Calculated properties

Formula & Space group & Case & measured & Theory & Remark & Result \\
\hline
GaAlN2 & P3m1 & neutral Al antisite on the Ga site (Al_Ga), under -2% of biaxial strain in the (0001) plane, 36-atom cell & - & GGA-PBEsol & - & average outward displacement of the defect's nearest neighbors -0.046 Å; maximum host-atom displacement Δr_max 0.054 Å \\
CoNiSi & Pnma & (001) facet, 10.5 Å film & - & GGA-PBEsol & - & average nearest-neighbor distance ⟨d_NN⟩ 2.275 Å; slab thickness d between the centres of the outermost atoms 9.372 Å; shortest interatomic distance d_min 2.192 Å \\
InAlGa4N6 & Cm & - & - & optB86b-vdW & - & CBM effective mass 0.17 m0 \\
BaHfCCl & R3m & neutral Cl vacancy (V_Cl), 28-atom cell & - & r²SCAN & - & average DOS within approximately ±0.4 eV of the Fermi level 0.384 states/eV per atom \\
4H-SnS2 & P6_3mc & 2D form, 3 layers & SnS2 (P-3m1): electron affinity 4.2 eV & PBE0@PBE & - & CBM depth below vacuum 4.77 eV \\
MgCd2SeTe2 & P3m1 & (11-20) facet, 6.8 Å film & - & HSE06@PBE & - & calculated band gap E_g 2.45 eV \\
PtCu & P-6m2 & (11-20) surface, 6.8 Å film & - & PW91 & - & electron work function 4.60 eV \\
VPtSi & F-43m & (110) surface, 6.1 Å film & - & GGA-PBEsol & - & magnetization M 0.24 μB/atom \\
SnSi3 & R3 & As-for-Sn substitution (As_Sn) (site 3 of 3), 1 in 6 & - & GGA-PBE & - & lattice constant a 7.006 Å; unit-cell edge length c 19.83 Å; average distance from the dopant site to its 4 nearest neighbors 2.561 Å; volume change per atom -1.425 % \\
CdZnNbVO7 & P1 & - & - & PET-OMat-S (machine-learned potential) & doubtful: the cell and its end members may not have kept one structure & mixing enthalpy with respect to C2 CdZnV2O7 and C2 CdZnNb2O7 -7.123 meV/atom \\
GeSSe & P3m1 & 2D form, 2 layers & - & PBE+D3(BJ) & - & average nearest-neighbor distance ⟨d_NN⟩ 2.478 Å; thickness d from the bottommost to the topmost atom 8.806 Å; mean interlayer d-spacing 5.879 Å \\
hexagonal GeO2 & - & (0001) facet, 7.6 Å film & - & GGA-PBEsol & - & CBM depth below vacuum 5.46 eV \\
SnGeTe2 & Cm & (010) facet, 8.5 Å film & - & revPBE & - & calculated lowest direct band-gap energy E_dir 0.594 eV \\
CdZnO2 & P3m1 & (11-20) facet, 5.1 Å film & - & DFT-LDA & - & calculated band gap E_g 1.24 eV \\
GeSi2N4 & P2_1/m & (010) facet, 5.9 Å film & - & r²SCAN & - & calculated band gap E_g 2.05 eV \\
GaAlPSb & R3m & under -2.25% of biaxial strain in the (0001) plane (on the ordered crystal's own axes) & - & r²SCAN & - & average DOS within approximately ±0.4 eV of the Fermi level 0.032 states/eV per atom \\
CdZn3O4 & P3m1 & (11-20) facet, 4.9 Å film & CdZn3O4 (alloy, P63mc): band gap 2.46 eV (film, near-band-edge luminescence) & HSEsol & - & calculated lowest direct band-gap energy E_dir 2.786 eV \\
WN & P6_3mc & (10-10) facet, 10.0 Å film & - & r²SCAN & doubtful: the cells may differ in a second way, such as a distortion that only some of them made, so their differences needn't come from the stated change & average DOS within approximately ±0.4 eV of the Fermi level 0.563 states/eV per atom \\
face-centered cubic Cu & - & - & bulk modulus 140 GPa (cold-drawn) & GGA-PBE & - & bulk elastic modulus 140 GPa \\
BaN2 & C2/c & C-for-N substitution (C_N), 1 in 16 & - & r²SCAN & - & lattice constant a 7.207 Å; b lattice parameter 4.434 Å; unit-cell edge length c 7.285 Å; ⟨d_NN⟩ at the dopant site 1.191 Å; volume change per atom 1.504 % \\
InAlPAs & P3m1 & (11-20) surface, 6.1 Å film & - & HSE & - & calculated band gap E_g 1.73 eV \\
ZrMoN2 & P-6m2 & C-for-N substitution (C_N), 1 in 18 & - & r²SCAN & - & lattice constant a 2.985 Å; unit-cell edge length c 5.687 Å; average distance from the dopant site to its 7 nearest neighbors 2.276 Å; volume change per atom 0.143 % \\
PbSi2C3 & P63mc & B substituting for C (next to 1 Si), 1 in 18 & - & HSEsol & doubtful: the moment doesn't fit the electron count, so bands are partly filled on this k-mesh & calculated largest eigenvalue gap in the neighborhood of the Fermi level 0.206 eV; calculated energy gap between occupied and unoccupied states 0.000 eV; net spin magnetization integrated over the cell 0.555 μB; largest single-site spin moment (m_max) 0.096 μB \\
tetragonal FeTe & - & 2D form, 1 layer & - & GGA-PBEsol & doubtful & average DOS within approximately ±0.2 eV of the Fermi level 0.587 states/eV per atom; degree of spin polarisation around E_F -10.45 % \\